Calculated properties

Formula; Space group; Case; Method; Remark; Result; experiment
diamond (C); -; -; revPBE; -; bulk modulus B 423 GPa; bulk modulus = 443 GPa (diamond, polycrystal, CVD diamond)
O'3-NaNiO2; C2/m, monoclinic; -; revPBE; -; "lattice parameter a 5.569 angstrom; cell length b 2.873 angstrom; c-axis length 5.706 angstrom; interaxial angle β 111.67 degrees"; a = 5.319, b = 2.845, c = 5.583 Å (Rietveld refinement of powder X-ray and neutron diffraction, on the paper's own axes)
AuI; P42/ncm, tetragonal; -; OFR2; -; average volume per atom 32.0 Å3/atom; volume = 32.48 Å³/atom (diffraction)
HgIn2Se4; I-4; -; r2SCAN+D3; -; formation energy -0.59 eV per atom; -
CdI2-type Cl2V; -; -; BEEF-vdW; -; average volume per atom 23.2 Å3/atom; -
spinel Fe2O4Zn; -; -; PBE; the highest polar mode's; zone-centre transverse optical phonon frequency 464 cm-1; -
CdI2-type GeI2; P-3m1, trigonal; -; r2SCAN+rVV10; -; formation energy -0.31 eV per atom; formation enthalpy = -92 kJ/mol (298 K)
ZnSO4·7H2O; P212121; -; BLYP; -; average volume per atom 9.7 Å3/atom; -
SnNb2O6; C2/c; -; r2SCAN+rVV10; -; "lattice parameter a 17.083 angstrom; cell length b 4.879 angstrom; c-axis length 5.550 angstrom; interaxial angle β 91.02 degrees"; SnNb2O6 (C2/c): a = 17.12 Å (film, 20 nm, X-ray diffraction, on the paper's own axes)
A15 GaMo3; Pm-3n, cubic; -; revTPSS; -; lattice parameter a 4.921 angstrom; a = 4.944 Å (A15)
rock-salt EuTe; -; -; r2SCAN+rVV10; -; calculated electronic band gap 0.00 eV; optical gap = 2.0 eV (300 K, absorption edge, Eu 4f to 5d)
L12 AlZr3; -; -; vdW-DF-cx; -; net spin moment 0.00 μB per atom; -
alpha-O5V2; Pmmn, orthorhombic; -; r2SCAN+D3; -; average volume per atom 12.4 Å3/atom; volume = 12.80 Å³/atom (292 K, diffraction)
orthorhombic GeS; Pnma, orthorhombic; at the r2SCAN+rVV10 geometry; G0W0@r2SCAN; -; calculated direct band gap 1.86 eV; smallest direct gap = 1.7 eV (single crystal, 20 K, photoreflectance)
Ba2O6TaYb; Fm-3m, cubic; -; RPBE; -; lattice parameter a 8.549 angstrom; a = 8.39 Å (diffraction)
chalcopyrite CuGaS2; I-42d; -; BLYP; without LO-TO splitting; highest optical phonon frequency at Γ 315 cm-1; highest zone-centre phonon = 372 cm⁻¹ (chalcopyrite, Raman spectroscopy)
Na2CdGe2S6; Cc; -; r2SCAN0; -; formation energy -0.86 eV per atom; -
potassium blue bronze (K3Mo10O30); -; -; r2SCAN0; -; average volume per atom 14.0 Å3/atom; volume = 14.08 Å³/atom (diffraction)
terbium iron garnet (Fe5O12Tb3); -; -; r2SCANh; -; "second-order elastic constant C33 283 GPa; second-order elastic constant C44 78.7 GPa; second-order elastic constant C66 78.7 GPa"; -
Ag2CrO4; Pnma, orthorhombic; -; vdW-DF2; -; "lattice parameter a 10.406 angstrom; cell length b 7.132 angstrom; c-axis length 5.792 angstrom"; a = 10.065, b = 7.013, c = 5.538 Å (powder X-ray diffraction, on the paper's own axes)
PdTe2; P-3m1, trigonal; -; revPBE; -; "lattice parameter a 4.127 angstrom; c-axis length 5.277 angstrom"; a = 4.037, c = 5.132 Å (merenskyite)
Co2Al5; P63/mmc; -; r2SCAN0; -; "lattice parameter a 7.591 angstrom; c-axis length 7.448 angstrom"; a = 7.672, c = 7.605 Å
monoclinic CeO4P; -; -; r2SCAN+U; -; "lattice parameter a 6.478 angstrom; cell length b 7.049 angstrom; c-axis length 8.223 angstrom; interaxial angle β 126.26 degrees"; b = 7.016 Å (diffraction, on the paper's own axes)
ClNa3O4W; P4/nmm, tetragonal; structure relaxed at the r²SCAN level; mTASK; -; calculated electronic band gap 6.46 eV; -